DFT results

When InGaO3 [R3c] (+3% uniaxial strain along [0001]) is calculated with r2SCAN, the elastic strain energy is 6.366 meV atom⁻¹ and the applied uniaxial stress (σ > 0 for tension) is 6.213 GPa.
We ran optB88-vdW on Zn4P3 [R-3m, No. 166] and found that its electronic DOS in a window of about ±0.2 eV centered on the Fermi energy is 0.485 states/eV per atom.
When ordered InSe0.125S0.5Te0.375 [Cmm2, No. 35] (under uniaxial strain of -1.5% in the [001] direction) is calculated with PBEsol, the maximum first-shell In–neighbour separation r_max is 4.226 Å and the mean transverse normal strain is 0.326 %.
We ran PBEsol on fcc cadmium and found that its V/N is 21 Å^3/atom. Experiment gives Cd (P63/mmc) a volume of 21.59 Å³/atom (diffraction).